DFT results

Q: What does G0W0@r2SCAN give for paraelectric SbSI (on the r2SCAN+rVV10 structure)?
A: The calculated band gap is 2.5 eV.
Experimentally, it has a band gap of 1.88 eV.

Task: estimate the r2SCAN with independent particles and HSE06's gap, where absorption reaches 1 per μm result for wurtz-kesterite SnZnLi2Se4 (on the r2SCAN structure).
Answer: calculated optical gap 2.63 eV
Experiment gives it a band gap of 2.0 eV (monoclinic).